Simulation summary

Compound; Space group; Case; Method; Remark; Result; experimental value
LaScNi4; P6/mmm; -; BEEF-vdW; -; "density of states within about 0.4 eV of the Fermi energy 0.912 states/eV per atom; spin polarization near the Fermi level -2.17 %; highest spin moment of any atom 0.058 μB"; -
Nb2Ge; No. 140; titanium on the niobium site (Ti_Nb), 1 in 16; HSEsol; -; density of states within about 0.4 eV of the Fermi energy 0.524 states/eV per atom; -
BiSbAs2; No. 6; neutral arsenic-site vacancy (V_As) (next to 2 Bi and 4 Sb), 32-atom cell; DFT (r2SCAN); -; density of states within about 0.4 eV of the Fermi energy 0.199 states/eV per atom; -
Fe7GaN2; No. 225; -; DFT (PBEsol); -; "density of states within about 0.4 eV of the Fermi energy 1.119 states/eV per atom; spin polarization near the Fermi level -13.88 %; highest spin moment of any atom 3.001 μB"; -
orthorhombic MnAl6; -; platinum on the aluminum site (Pt_Al) (site 2 of 3), 1 in 24; hybrid DFT (HSE06); -; density of states within about 0.4 eV of the Fermi energy 0.220 states/eV per atom; -
double perovskite Ca2FeReO6; -; -; DFT (LDA); doubtful; "density of states within about 0.4 eV of the Fermi energy 0.430 states/eV per atom; spin polarization near the Fermi level -62.11 %; highest spin moment of any atom 3.491 μB"; ordered moment 4 μB (for Fe, give or take 0.2, in one of two coexisting monoclinic phases, at 2 K, by neutron diffraction, on a powder)
Hf2ZrPd9; No. 123; -; SOGGA; doubtful: the average over energy may be far from the value at the Fermi level itself, and can even change the other way; density of states within about 0.4 eV of the Fermi energy 0.554 states/eV per atom; -
Au3F8; No. 14; oxygen on the fluorine site (O_F) (site 1 of 4), 6.25% O; HISS; -; density of states within about 0.4 eV of the Fermi energy 0.128 states/eV per atom; -
CmO2; No. 225; tantalum on the Cm site (Ta_Cm), 1 in 8; DFT (PBEsol); doubtful; "density of states within about 0.4 eV of the Fermi energy 0.535 states/eV per atom; spin polarization near the Fermi level 100 %"; -
TaW3; No. 123; niobium on the tungsten site (Nb_W) (next to 8 W), 1 in 24; DFT (r2SCAN); -; density of states within about 0.4 eV of the Fermi energy 0.401 states/eV per atom; -
PtCu2; No. 141; -; r²SCAN+SOC; -; density of states within about 0.4 eV of the Fermi energy 0.505 states/eV per atom; -
A15 Mo3Sn; Pm-3n; -; rev-vdW-DF2; -; density of states within about 0.4 eV of the Fermi energy 0.569 states/eV per atom; -
MnPd14Ga; No. 123; neutral palladium-site vacancy (V_Pd) (site 5 of 5), 32-atom cell; r²SCAN+rVV10; -; "density of states within about 0.4 eV of the Fermi energy 1.043 states/eV per atom; spin polarization near the Fermi level -7.28 %; highest spin moment of any atom 4.287 μB"; -
Y2FeIr4P3; No. 115; -; N12; -; "density of states within about 0.4 eV of the Fermi energy 0.420 states/eV per atom; spin polarization near the Fermi level 3.08 %; highest spin moment of any atom 2.212 μB"; -
Sr5Ga2Sn; No. 69; neutral gallium-site vacancy (V_Ga), 32-atom cell; r²SCAN-L; -; density of states within about 0.4 eV of the Fermi energy 0.784 states/eV per atom; -
Ag7InSn2; No. 12; -; hybrid DFT (HSE06); -; "density of states within about 0.4 eV of the Fermi energy 0.265 states/eV per atom; excess enthalpy over a mechanical mixture of C2/m Ag7Sn3 and C2/m Ag7In3 3.726 meV/atom"; -
Ti2Te; No. 139; hafnium on the titanium site (Hf_Ti), 1 in 18; r²SCAN-L; -; density of states within about 0.4 eV of the Fermi energy 0.886 states/eV per atom; -
Si7C3Ge4; Cm; neutral Si vacancy (site 7 of 7), 42-atom cell; DFT (PBEsol); -; density of states within about 0.4 eV of the Fermi energy 0.175 states/eV per atom; -
Nb5Fe4Si4; No. 87; neutral niobium on the silicon site (Nb_Si), 26-atom cell; mBEEF; -; density of states within about 0.4 eV of the Fermi energy 0.705 states/eV per atom; -
AgCu2Cl4; No. 111; neutral silver-site vacancy (V_Ag), 28-atom cell; vdW-DF; -; density of states within about 0.4 eV of the Fermi energy 1.322 states/eV per atom; -
ordered Ga0.5Al1.5NAs; No. 6; neutral aluminum on the gallium site (Al_Ga), 32-atom cell; OFR2; -; density of states within about 0.4 eV of the Fermi energy 0.041 states/eV per atom; -
Ti5Nb3CN7; No. 8; molybdenum on the niobium site (Mo_Nb) (site 2 of 2), 1 in 6; DFT (PBEsol); -; density of states within about 0.4 eV of the Fermi energy 0.407 states/eV per atom; -
Ru7Ge2Si5; P4/mmm; -; TASK; -; density of states within about 0.4 eV of the Fermi energy 0.163 states/eV per atom; -
Hf2IrAl3; No. 194; platinum on the iridium site (Pt_Ir), 1 in 6; r²SCAN+rVV10; -; density of states within about 0.4 eV of the Fermi energy 0.741 states/eV per atom; -